Computed values

## Ba2AgAu4Sb3 in P-4m2
r2SCAN meta-GGA results
volume: 26 Å³/atom

## TiCaF6 in Fm-3m, cubic, +2% biaxial strain in the (001) plane
HSE06 hybrid DFT results
volume: 18 Å³/atom
measured: unstrained TiCaF6 (R-3m): volume = 16.99 Å³/atom (diffraction)

## L12 Co3Ti in Pm-3m, cubic, +0.8% uniaxial strain along [111]
r2SCAN meta-GGA results
remark: doubtful
volume: 12 Å³/atom
measured: unstrained Co3Ti (Pm-3m): volume = 11.80 Å³/atom (diffraction)

## In5Ga2As2Sb5 in R3m, at 1 GPa
PET-OMat-S (machine-learned potential) results
volume: 32 Å³/atom

## CrGeO3 in Pmma, spins alternating (100) planes
rVV10 results
volume: 13 Å³/atom

## Zr4GaCdC2 in P-6m2
SG4 results
volume: 17 Å³/atom

## Pb2SnZn6Sc6 in C2/m, monoclinic
r2SCAN meta-GGA results
volume: 20 Å³/atom

## Rb2Ge2PAs in P3m1, trigonal
PET-MAD-S 1.6 (machine-learned potential) results
volume: 28 Å³/atom

## AuAg2Sn4 in C2/m, +3% biaxial strain in the (001) plane
PET-OMat-S (machine-learned potential) results
volume: 25 Å³/atom

## Bi2SrSe6 in P-31m, trigonal
SevenNet-0 (machine-learned potential) results
volume: 33 Å³/atom

## ZnS in P3m1, trigonal, at 6 GPa
r2SCAN+D3(BJ)-ATM results
volume: 18 Å³/atom
measured: ZnS (4-layer polytype, P63mc) at ambient pressure: volume = 19.81 Å³/atom (diffraction)

## Al2InNAs2 in P3m1, trigonal
PET-OMat-S (machine-learned potential) results
volume: 21 Å³/atom

## Ni2Fe3Mn2 in I4mm, tetragonal
MACE-MPA-0 (machine-learned potential) results
volume: 11 Å³/atom

## Ba2Sr2Zn in I4/mmm, +1.5% uniaxial strain along [100]
PET-MAD-S 1.6 (machine-learned potential) results
volume: 49 Å³/atom

## Sn2MoHfS8 in C2/m, monoclinic
MACE-MPA-0 (machine-learned potential) results
volume: 23 Å³/atom

## Mn5Si2 in C2/m
r2SCAN meta-GGA results
remark: doubtful
volume: 11 Å³/atom
measured: Mn5Si2 (P41212): volume = 12.35 Å³/atom (diffraction)

## Tl3PoF in Pm-3m, cubic
B1WC results
volume: 28 Å³/atom

## C6H12N3OP in R3m, rhombohedral
PET-OMat-S+D3(BJ) (machine-learned potential) results
volume: 8 Å³/atom
measured: volume = 7.89 Å³/atom (diffraction)

## Hg4ZnS2Se3 in Imm2, orthorhombic
Stillinger-Weber (force field) results
volume: 26 Å³/atom

## InAg2NaCl6 in R3, rhombohedral
MACE-MPA-0 (machine-learned potential) results
volume: 26 Å³/atom

## NiSi2P3 in Imm2, orthorhombic, +3% uniaxial strain along [001]
DFT (PBEsol) results
volume: 17 Å³/atom

## InSb in P6_3/mmc, hexagonal
SevenNet-l3i5 (machine-learned potential) results
volume: 30 Å³/atom
measured: InSb (F-43m): volume = 34.12 Å³/atom (diffraction)

## Cu2Y2Li in P4/mbm, tetragonal
r2SCAN+rVV10 results
volume: 21 Å³/atom

## C22H14N2O2S in C2/c, monoclinic, -0.8% biaxial strain in the (100) plane
rVV10 results
volume: 10 Å³/atom
measured: unstrained C22H14N2O2S (C2/c): volume = 10.67 Å³/atom (293 K, diffraction)